revPBE+D3 predicts that NaCl-type TbN has a cell volume per atom of 14.7 A^3/atom. When it is measured, the volume is 15.01 Å³/atom (diffraction).
r²SCAN0 gives BaEr2ZnO5 in Pnma a cell volume per atom of 13.3 A^3/atom. When BaEr2ZnO5 (Pnma) is measured, the volume is 13.61 Å³/atom (diffraction).